Computed values

HSE06+D3 run on LiGaSe2 (lithium gallium selenide) in No. 72 finished: calculated band gap = 2.69 eV; vs measured: LiGaSe2 (Pna21): band gap 3.57 eV
PET-OMat-S (machine-learned potential) run on ordered Mg1.5Hg0.5Au in No. 123, on the lattice of Mg3IrAu2 finished: shear modulus (Hill average) = 35.93 GPa, Young's modulus (Hill average) = 97.62 GPa, elastic constant C11 = 144.1 GPa, elastic constant C12 = 104.1 GPa, elastic constant C13 = 105.5 GPa, elastic constant C33 = 122.9 GPa
AM05 run on ordered Rb1.5K0.5CuAs in No. 6 (remark: doubtful: it includes the strain energy of another functional's geometry) finished: formation energy = -0.25 eV/atom
DFT-r2SCAN run on ScTlSe2O8 in P-3m1 (remark: doubtful) finished: hole mass (harmonic mean over directions) = 3.493 m_e
DFT-r2SCAN run on CoNi3Ge2 in No. 99 finished: volume = 11.9 Å³/atom
OFR2 run on Zn3SnO in Pm-3m finished: calculated band gap = 0.00 eV
DFT-PBEsol run on Zr2IrCo in R-3m, +1.5% shear strain between [110] and [001] finished: net magnetic moment = 0.00 μB/atom
rSCAN run on BaScLiSSe2 in Cmcm (remark: doubtful: it includes the strain energy of another functional's geometry) finished: formation energy = -2.06 eV/atom
DFT-r2SCAN run on UPSe in No. 129, +1.6% uniaxial strain along [001] finished: calculated band gap = 0.00 eV
DFT-HSE06 run on Ti2V3Cu in No. 166 finished: volume = 14.2 Å³/atom
r²SCAN+rVV10 run on PtZrSnSe6 in No. 163 finished: hole mass (harmonic mean over directions) = 0.551 m_e, energy relative to the P312 order = -7.148 meV/atom
WC run on BaCu2Si in Pmmn (remark: doubtful: it includes the strain energy of another functional's geometry) finished: formation energy = -0.28 eV/atom
DFT-HSE06 run on NaHgSe in C2/m, +2% uniaxial strain along [001], other dimensions held (remark: doubtful) finished: mean electron effective mass = 0.23 m_e
AM05 run on CaLaGeSn in Amm2 finished: density of states within about 0.2 eV of the Fermi level = 0.674 states/eV per atom, mean Fermi velocity = 3.119 10⁵ m/s
DFT-PBEsol run on Fe6PtNi in No. 225, +2.25% biaxial strain in the (110) plane, other dimensions held finished: largest spin moment on one atom = 2.704 μB, energy relative to the unstrained cell = 12.11 meV/atom, mean in-plane stress, positive in tension = 8.081 GPa
HSE06+D3 run on GaS2 in P-1 finished: calculated smallest direct gap = 2.160 eV, shear modulus (Hill average) = 12.53 GPa, Young's modulus (Hill average) = 31.03 GPa, Poisson's ratio (Hill average) = 0.238
PET-MAD-S 1.6 (machine-learned potential) run on MgCd2Te3 in C222, C222 order with 13% unlike pairs finished: energy relative to the C2 order = 0.777 meV/atom
DFT-r2SCAN run on TiVMo2O6 in No. 146 finished: formation energy = -2.27 eV/atom
DFT-r2SCAN run on Ti2IrAl5 in No. 12 finished: elastic Debye temperature = 474.1 K
optB88-vdW run on Ag3AuZn2O8 in No. 2 finished: hole mass (harmonic mean over directions) = 2.664 m_e
PET-OMat-S (machine-learned potential) run on Na2Ba2UO2S4 in No. 2, +4.5% biaxial strain in the (001) plane finished: volume = 25.3 Å³/atom; vs measured: unstrained Na2Ba2UO2S4 (P-1): volume 22.92 Å³/atom (100 K, diffraction)
EAM (force field) run on TaCo6Ti5 in No. 65, at 10 GPa finished: volume = 13.3 Å³/atom
DD-PBE0 run on C5H11NO2 in No. 14 finished: calculated band gap = 9.87 eV
DFT-HSE06 run on TiW2AlC2 in No. 194 (remark: doubtful: it includes the strain energy of another functional's geometry) finished: formation energy = -0.45 eV/atom
BEEF-vdW run on Ga3B2As4Sb in No. 8 finished: hole mass (harmonic mean over directions) = 0.141 m_e
SCAN run on InSb (indium antimonide) in No. 194 finished: density of states within about 0.2 eV of the Fermi level = 0.492 states/eV per atom, mean Fermi velocity = 8.245 10⁵ m/s
DFT-PBEsol run on Pt2BiSbAs2 in No. 4 finished: volume = 20.7 Å³/atom
EAM (force field) run on Ni7Au2 in No. 162 finished: lowest optical phonon at the zone centre (negative if imaginary) = 69.77 cm⁻¹
rSCAN run on RbFeGaF6 in No. 149 finished: net magnetic moment = 0.44 μB/atom
optB86b-vdW run on tetragonal pentatungsten trisilicide, at 6 GPa finished: density of states within about 0.4 eV of the Fermi level = 0.558 states/eV per atom
PET-OMat-S (machine-learned potential) run on SnCdTeSe in No. 123 finished: formation energy = -0.33 eV/atom
DFT-PBEsol run on ordered PbZnS1.5Te0.5 in No. 38, at 2 GPa finished: volume = 25.9 Å³/atom